DFT results

With DFT-r2SCAN, we obtain for GdNiBC [P4/nmm] (remark: the magnetic order is undecided) a maximum local magnetic moment of 6.92 Bohr magnetons, a magnetic polarization J of 1.67 T, an unsigned degree of spin polarisation at EF of 30 % and an energy of the lowest non-ferromagnetic order relative to the ferromagnetic state of 0.0 meV per magnetic atom. Calculations on Cs5GdO4 [No. 11] with DFT-r2SCAN (remark: the magnetic order is undecided) yield a maximum local magnetic moment of 6.80 Bohr magnetons, a magnetic polarization J of 0.28 T and an energy of the lowest non-ferromagnetic order relative to the ferromagnetic state of 0.0 meV per magnetic atom. Calculations on CeTi2Si [No. 63] with DFT-r2SCAN yield a maximum local magnetic moment of 1.10 Bohr magnetons, a magnetic polarization J of 0.00 T, an unsigned degree of spin polarisation at EF of 0.0 % and an energy of the lowest non-ferromagnetic order relative to the ferromagnetic state of -5 meV per magnetic atom. With DFT-r2SCAN, we obtain for Tb2LuPt [No. 62] (remark: 4f moments left out; the magnetic order is undecided) a maximum local magnetic moment of 0.15 Bohr magnetons, a magnetic polarization J of 0.11 T and an unsigned degree of spin polarisation at EF of 21 %. With r2SCAN+rVV10, we obtain for LaCoGe [P4/nmm] a maximum local magnetic moment of 1.30 Bohr magnetons, a magnetic polarization J of 0.00 T, an unsigned degree of spin polarisation at EF of 0.0 % and an energy of the lowest non-ferromagnetic order relative to the ferromagnetic state of -33 meV per magnetic atom. As measured, Pd2MnGe (Fm-3m) has a saturation moment per atom of 0.8 μB (L21, spontaneous magnetisation at 4.2 or 5 K). Calculations on Heusler Pd2MnGe [No. 225] with DFT-r2SCAN yield a maximum local magnetic moment of 4.11 Bohr magnetons, a magnetic polarization J of 0.85 T, an unsigned degree of spin polarisation at EF of 6 % and an energy of the lowest non-ferromagnetic order relative to the ferromagnetic state of 29 meV per magnetic atom. Measurements on BaLaCo2O6 (P4/mmm) find a saturation moment per atom of 0.3 μB (5 K, SQUID magnetometry). With r2SCAN+U, we obtain for layered double perovskite BaLaCo2O6 a maximum local magnetic moment of 2.70 Bohr magnetons, a magnetic polarization J of 0.00 T, an unsigned degree of spin polarisation at EF of 0.0 % and an energy of the lowest non-ferromagnetic order relative to the ferromagnetic state of -70 meV per magnetic atom. Calculations on CoUTe2 [No. 129] with DFT-r2SCAN yield a maximum local magnetic moment of 2.69 Bohr magnetons, a magnetic polarization J of 0.21 T, an unsigned degree of spin polarisation at EF of 58 % and an energy of the lowest non-ferromagnetic order relative to the ferromagnetic state of -45 meV per magnetic atom. With DFT-r2SCAN, we obtain for Pa2As3Se [P4/nmm] a maximum local magnetic moment of 0.86 Bohr magnetons, a magnetic polarization J of 0.00 T, an unsigned degree of spin polarisation at EF of 0.0 % and an energy of the lowest non-ferromagnetic order relative to the ferromagnetic state of -12 meV per magnetic atom. With DFT-r2SCAN, we obtain for Fe3AlC [No. 166] a maximum local magnetic moment of 2.13 Bohr magnetons, a magnetic polarization J of 0.00 T, an unsigned degree of spin polarisation at EF of 0.0 % and an energy of the lowest non-ferromagnetic order relative to the ferromagnetic state of -82 meV per magnetic atom. With DFT-r2SCAN, we obtain for GdOSe [No. 139] a maximum local magnetic moment of 6.85 Bohr magnetons, a magnetic polarization J of 0.00 T and an energy of the lowest non-ferromagnetic order relative to the ferromagnetic state of -4.3 meV per magnetic atom. With r2SCAN+U, we obtain for MnV2O7 [C2] a maximum local magnetic moment of 2.52 Bohr magnetons, a magnetic polarization J of 0.00 T and an energy of the lowest non-ferromagnetic order relative to the ferromagnetic state of -2 meV per magnetic atom. Calculations on BaFe2Al9 [No. 191] with DFT-r2SCAN yield a maximum local magnetic moment of 1.19 Bohr magnetons, a magnetic polarization J of 0.00 T, an unsigned degree of spin polarisation at EF of 0.0 % and an energy of the lowest non-ferromagnetic order relative to the ferromagnetic state of -29 meV per magnetic atom. When EuCd2P2 (P-3m1) is measured, the saturation moment per atom is 1.38 μB (trigonal CaAl2Si2-type, 1.8 K, magnetometry). Calculations on EuCd2P2 [No. 164] with DFT-r2SCAN (remark: the magnetic order is undecided) yield a maximum local magnetic moment of 6.83 Bohr magnetons, a magnetic polarization J of 0.70 T, an unsigned degree of spin polarisation at EF of 99 % and an energy of the lowest non-ferromagnetic order relative to the ferromagnetic state of 2 meV per magnetic atom. With DFT-r2SCAN, we obtain for B2 TiCo a maximum local magnetic moment of 1.41 Bohr magnetons, a magnetic polarization J of 0.39 T, an unsigned degree of spin polarisation at EF of 66 % and an energy of the lowest non-ferromagnetic order relative to the ferromagnetic state of 84 meV per magnetic atom. With DFT-r2SCAN, we obtain for Li2Ni2O3 [No. 47] a maximum local magnetic moment of 1.55 Bohr magnetons, a magnetic polarization J of 0.00 T and an energy of the lowest non-ferromagnetic order relative to the ferromagnetic state of -62 meV per magnetic atom.